* BaAg2SiO4 in I222, #23, (100) facet: r²SCAN γ_surf 0.59 J/m^2
* AlO(OH) (aluminum oxide hydroxide) in P63mc, #186: HSE06 theoretical electronic band gap 7.86 eV
* PbB4O7 (lead tetraborate) in Pmn21, #31: r²SCAN atomic volume 8.6 Å3/atom; vs measured: volume = 8.58 Å³/atom (293 K, diffraction)
* Ba3SiO5 in I4/mcm: HSE06 theoretical minimum direct energy gap 5.00 eV
* AgIrS2 in R-3m: HSE06 magnetic moment 0.00 μB/atom
* Cu6As in P63/m, #176: r²SCAN atomic volume 12.2 Å3/atom
* Rb4Co2W2N7 in P-1: r²SCAN shear modulus of elasticity 16 GPa, Young's modulus (Y) 42 GPa
* Co3Ni4ZnGa4 in P-3m1, #164: r²SCAN (remark: the magnetic order is undecided) magnetic moment 0.00 μB/atom
* InGaAl2Sb4 in I-42m, interstitial H: the study of a defect (r2SCAN, against HSE06's band edges) defect formation energy for a midgap Fermi level, minimized over the allowed atomic chemical potentials 1.87 eV
* In4SnBi4 in I4/m, #87, (110) facet: r2SCAN+rVV10 work function Φ 4.09 eV
* LaAgZn6Al4Ta4O24 in P23, #195: r²SCAN theoretical minimum direct energy gap 3.90 eV
* Rb2Rh4SiAs3 in P4mm: r²SCAN shear modulus of elasticity 31 GPa, Young's modulus (Y) 77 GPa